Simulation summary

At the r2SCAN level, an Al2Cu2Fe(105) slab [I4/mmm, #139] shows a work function φ of 4.72 eV.

At the r2SCAN+rVV10 level, Nb6NaGe6Sb6 [I4/mmm, #139] shows an elongation of the equilibrium morphology of 1, an ECS flatness of 2.64, a largest {hkl} Wulff area fraction of 53 %, a surface energy weighted by Wulff facet area fractions of 0.95 J m-2, a formation energy of a 5 nm nanoparticle of -0.198 eV per atom and a Wulff shape sphericity Ψ of 0.79.

According to r2SCAN, Tc3V2Ti [Cmmm, #65] has a formation enthalpy of -0.49 eV per atom.

At the G0W0 from r2SCAN level, Al4Bi2O9 [Pbam, #55] shows a calculated G₀W₀ gap of 4.87 eV.

According to r2SCAN, Ca11Si4O19 [Cm, #8] has a total magnetic moment per atom of 0.00 Bohr magnetons per atom.

According to r2SCAN, a Ta2LaNaO7(010) slab [Imma, #74] has an ionization energy of 5.16 eV.

Experiment gives Al3Ti (DO22, I4/mmm) a formation enthalpy of -146.4 kJ/mol (298 K). According to r2SCAN, D023 Al3Ti has a formation enthalpy of -0.44 eV per atom.

At the r2SCAN+rVV10 level, SiO2 [C2, #5] shows a total magnetic moment per atom of 0.00 Bohr magnetons per atom.

According to r2SCAN+rVV10, Sn3TiO8 [P2/c, #13] has a bulk modulus B of 211 GPa.

At the HSE06 level, WTbN3 [Iba2, #45] (remark: 4f levels left out) shows a calculated lowest direct bandgap of 2.25 eV.

At the r2SCAN level, TlNaRbCsF6 [F-43m, #216] shows a bulk modulus B of 41 GPa.

At the r2SCAN+rVV10 level, Zr9Sc4S24 [P-3m1, #164] shows a bulk modulus B of 53 GPa.

At the r2SCAN+rVV10 level, PtZnSe2 [P42/mmc, #131] shows a formation enthalpy of -0.49 eV per atom.

At the r2SCAN level, Sr2BeSi [R3m] shows a formation enthalpy of -0.27 eV per atom.

At the r2SCAN+rVV10 level, In7ZnAg7EuTe12Se4 [P1, #1] shows a V/N of 31.6 Å³ per atom.

At the r2SCAN+rVV10 level, Sc6AgNaI12 [R-3, #148] shows a formation enthalpy of -1.22 eV per atom.

At the r2SCAN+rVV10 level, Zn2NiB2F14 [P-3, #147] shows a G-modulus of 24 GPa and a Young's modulus of elasticity of 56 GPa.

When ZrGe2 (Cmcm) is measured, the volume is 17.78 Å³/atom (diffraction). At the r2SCAN level, ZrGe2 [P6222, #180] shows a V/N of 18.1 Å³ per atom.

At the r2SCAN, from the elastic constants level, WLaCaLiO6 [Pc, #7] shows a longitudinal sound velocity vl (polycrystalline average) of 5.19 km/s, a vt (polycrystal) of 2.88 km/s and a Debye temperature θD calculated from elastic constants of 411 K.

According to r2SCAN, RuOF2 [P6/mmm, #191] has a density of 2.93 g/cm3, a formation energy with respect to competing phases of 29 meV/atom and a cohesive energy Ec of 4.35 eV per atom.

At the r2SCAN level, Mo11K24O45 [P1, #1] shows a G-modulus of 10 GPa and a Young's modulus of elasticity of 26 GPa.

According to a search for hops corrected in HSE06 (with a learned potential, which alone relaxed some or all structures), hematite (Fe2O3) (ion: H, by: interstitial, directions: 3) has a HSE06 hydrogen interstitial migration energy for three-dimensional diffusion of 0.67 eV.

According to r2SCAN, InRhB2O6 [R-3, #148] has a bulk modulus B of 198 GPa.

According to r2SCAN, BeEu2Si3 [P63/mmc, #194] has a formation enthalpy of -0.51 eV per atom.